[TASK] LiBH4 phase III, neutral interstitial Cu atom (Cu_{i}), supercell size: 48 atoms (remark: doubtful): net spin moment of the cell = 0.998 μB
[PBEsol] Lu4Zr3O12 (P1): static permittivity = 21.5
[LC-ωPBE+SOC] monoclinic Ga3Al3In2Te4S4 (Cm, no. 8) (remark: doubtful: it includes the strain energy of another functional's geometry): energy of mixing from InGa3Te2S2 and InAl3Te2S2 in the P3m1 structure = -9.089 meV/atom
[r2SCAN] Ni (Fm-3m): lattice constant a = 3.480 Å; vs measured: a = 3.524 Å (face-centered cubic, 300 K)
[r²SCAN+SOC] trigonal ZrHfN (11-20) (P3m1, no. 156), 14.5 Å thick film (remark: doubtful: it includes the strain energy of another functional's geometry): surface energy = 2.19 J/m2
[rVV10] rhombohedral NbTa3S8 (R-3m, no. 166): volume = 20.4 Å³/atom
[PBEsol] monoclinic CdAs2 (010) (P2_1/c, no. 14), 8.0 Å thick film: ionization energy = 4.55 eV
[PBEsol] orthorhombic MgBaS2 (001) (Pnma, no. 62), 20.7 Å thick film: calculated band gap = 2.15 eV
[HSE06] L12 Ni3Pt: calculated band gap = 0.00 eV
[HSE06] monoclinic ZnCdMg2Se4 (Cm, no. 8), neutral vacancy on the Se sublattice (V_{Se}) (next to 1 Cd, 2 Mg and 1 Zn), 32-atom supercell, referenced to the pure elements: defect formation energy = 3.72 eV
[r2SCAN] tetragonal Cu3LaBa2O7 (P4mm, no. 99), Cl at the O position (Cl_{O}) (site 3 of 4), substituted fraction x = 1/28 (remark: doubtful): substitution energy = 1.50 eV
[r2SCAN] trigonal ZnCd2S2Se (P3m1, no. 156), neutral interstitial F atom (F_{i}), supercell size: 24 atoms (remark: doubtful: the moment doesn't fit the electron count, so bands are partly filled on this k-mesh): calculated widest gap near the Fermi level = 1.477 eV, calculated gap between filled and empty levels = 0.000 eV
[r2SCAN] rhombohedral AlGa7As7Sb (R3m, no. 160), neutral Sb on the As site (Sb_{As}) (site 3 of 7), supercell size: 48 atoms: mean outward shift of the defect site's first shell of neighbours = 0.138 Å, largest shift of a host atom = 0.142 Å
[PBEsol] orthorhombic HfSrO3 (Cmcm, no. 63), Re at the Sr position (Re_{Sr}) (8-fold site), substituted fraction x = 1/8 (remark: doubtful: the cell's symmetry or starting geometry may have kept it from a lower structure): substitution energy = 9.66 eV
[HISS] hexagonal Y5Ge3 (P6_3/mcm, no. 193): density of states within about 0.4 eV of the Fermi level = 0.392 states/eV per atom
[HSE06] monoclinic Cu3W2Mo2YO12 (C2/m, no. 12): calculated band gap = 0.00 eV